When a Mn-for-Mg substitution (MnMg) in magnesium metagermanate ilmenite (1 in 8) is calculated with r2SCAN, the theoretical largest energy gap near the Fermi level is 2.353 eV and the theoretical energy of the lowest unoccupied state relative to the highest occupied state is 2.353 eV. Experimentally, undoped MgGeO3 (Pbca) has an optical gap of 5.68 eV (polycrystal, 295 K, diffuse reflectance). We ran HSE06 on neutral F at an interstitial site (F_i) in BiSc2LaO6 in Pmm2, No. 25 (30-atom cell) and found that its theoretical largest energy gap near the Fermi level is 3.001 eV, its theoretical energy of the lowest unoccupied state relative to the highest occupied state is 1.002 eV, its net μ_spin per cell is 1 μ_B and its maximum atom-resolved spin moment is 0.178 μ_B.